Simulation summary

Calculations on MoRh8 (space group I4/mmm) with PET-OMAD-S (machine-learned potential) yield a C44 of 202.4 GPa, an isotropic Poisson ratio (VRH) of 0.246, a longitudinal wave velocity of the polycrystalline aggregate of 6.351 km s⁻¹, a polycrystalline shear wave velocity of 3.685 km s⁻¹ and an elastic-constant Debye temperature TD of 509.6 K. Calculations on Ti4MoRh3 (space group P4/mmm) with DFT-PBEsol yield a DOS within ~0.2 eV of EF of 0.882 states/eV per atom. With DFT-PBEsol, we obtain for Ti2Fe2Rh2ZnAl (space group P-4m2) an average volume per atom of 12.8 Å³ per atom. Calculations on MoPd4Ni3 (space group I4/mmm) (at a pressure of 6 GPa) with DFT-r2SCAN yield a DOS within ~0.2 eV of EF of 0.976 states/eV per atom, a degree of spin polarisation around EF of -22.65 % and a largest local magnetic moment (spin contribution) of 0.642 Bohr magnetons. With DFT-HSE06, we obtain for Ta5Au3 (space group P4/mmm) an E_form of -0.08 eV/atom. Calculations on Sc2Te2Se (space group Immm) with DFT-HSE06 (remark: doubtful: it includes the strain energy of another functional's geometry) yield an E_form of -1.58 eV/atom. Calculations on HfAuAg (space group I4mm) with DFT-r2SCAN yield an average volume per atom of 18.2 Å³ per atom. Calculations on MoOs3 (space group Pmmn) (ε_biax = -0.75% in the (100) plane) with PET-OMAD-S (machine-learned potential) yield an E_strained − E_unstrained of 4.066 meV per atom and a mean biaxial stress (tension positive) of -6.134 GPa. With DFT-r2SCAN, we obtain for Mg2Ta2Sc (space group I4/mmm) an E_form of 0.20 eV/atom. With MACE-MPA-0 (machine-learned potential), we obtain for FeGaAl (space group Pmmm) an average volume per atom of 15.2 Å³ per atom. Calculations on α-cristobalite GeO2 (space group P41212) with vdW-DF-cx yield an electron effective mass m* of 0.47 m_0. With PET-OMAD-S (machine-learned potential), we obtain for SnPd3Te2Se6 (space group P1) a wavenumber of the lowest-lying optical phonon at the Brillouin zone centre (negative if imaginary) of 54.44 cm-1. Calculations on MnFe8Co3Ni4 (space group P4mm) with PET-OMat-S (machine-learned potential) yield an E_form of 0.00 eV/atom. With DFT-HSE06, we obtain for Ba2ZnO3 (space group P-3m1) a theoretical band gap of 3.31 eV. Calculations on Hf2CAs (space group P63/mmc) (-1% biaxial strain in the (0001) plane) with HISS yield a DOS within ~0.2 eV of EF of 0.347 states/eV per atom, an E_strained − E_unstrained of 2.958 meV per atom and a mean biaxial stress (tension positive) of -3.160 GPa. With BEEF-vdW, we obtain for TiNi2In (space group P4/mmm) a wavenumber of the lowest-lying optical phonon at the Brillouin zone centre (negative if imaginary) of 101.7 cm-1. With DFT-HSE06, we obtain for CaVSe3 (space group Pnma) a net magnetic moment μ of 0.20 μB/atom. Calculations on Ca2Ga2O5 (space group Ima2) (ε_biax = +1% in the (001) plane) with HSEsol yield a theoretical band gap of 3.66 eV. With PET-OMat-S (machine-learned potential), we obtain for Zr2Ta3NbN2 (space group P4mm) (-0.8% biaxial strain in the (001) plane) an E_strained − E_unstrained of 1.714 meV per atom and a mean biaxial stress (tension positive) of -2.234 GPa. Calculations on Cd2Pb3S3Se2 (space group R-3m) with DFT-r2SCAN yield an average volume per atom of 25.1 Å³ per atom. With DFT-HSE06, we obtain for magnesium gallium selenide (space group P-42m) a theoretical minimum direct band gap of 2.266 eV. Measurements on MgGa2Se4 (defect chalcopyrite-like, tetragonal, I-4) find a band gap of 2.96 eV (powder, 300 K, UV-Vis-NIR diffuse reflectance). Calculations on MgZn3Se2Te2 (space group Cmm2) with DFT-PBEsol yield an elastic-constant Debye temperature TD of 231.9 K. Calculations on zinc sulfide (space group Cmcm) with DFT-HSE06 yield a theoretical band gap of 1.26 eV. In experiments on ZnS (phase not stated), the band gap is 3.6 eV (bulk). With DFT-r2SCAN, we obtain for CsInTe2 (space group Ama2) an average volume per atom of 50.6 Å³ per atom. In the lab, CsInTe2 (C2/c) shows a volume of 42.56 Å³/atom (293 K, diffraction). Calculations on WIr2Co (space group Ama2) with DFT-PBEsol yield an elastic-constant Debye temperature TD of 429.8 K. With rev-vdW-DF2, we obtain for ZrVS2Se2 (space group P-3m1) (ε_biax = +1% in the (0001) plane) a strain perpendicular to the (0001) plane of -0.484 %. Calculations on ScTaN2O (space group Fmmm) with mBEEF yield a hole effective mass (harmonic mean over directions) of 0.387 m_0. With PBEsol+D3(BJ), we obtain for C12H8N2O4 (space group P-1) (at 2 GPa) an electron effective mass m* of 0.91 m_0. Calculations on Pt3Cu3Ga2 (space group Pmmm) with DFT-PBEsol yield a DOS within ~0.2 eV of EF of 0.253 states/eV per atom, a Voigt–Reuss–Hill shear modulus of 71.91 GPa, a modulus of elasticity (Hill average) of 192.7 GPa, an isotropic Poisson ratio (VRH) of 0.340, a longitudinal wave velocity of the polycrystalline aggregate of 4.579 km s⁻¹ and a polycrystalline shear wave velocity of 2.254 km s⁻¹. With rev-vdW-DF2, we obtain for Ga2O3 (space group Pnma) (+2.25% uniaxial strain along [100], other dimensions held) an electron effective mass m* of 0.23 m_0. In the lab, unstrained Ga2O3 (β, C2/m) shows an electron mass of 0.28 m_e. With DFT-r2SCAN, we obtain for Ta2Mo8AlNi (space group P-1) a density of 10.80 g/cc, an average distance from each atom to its closest neighbor of 2.663 Å, a lattice parameter a of 5.159 Å, a unit-cell parameter b of 6.375 Å, a c of 6.872 Å and a mean Ta-site bond distance (CN = 14) of 2.924 Å. Calculations on SrNiPdGaSi (space group Pma2) with DFT-PBEsol yield an average volume per atom of 17.5 Å³ per atom.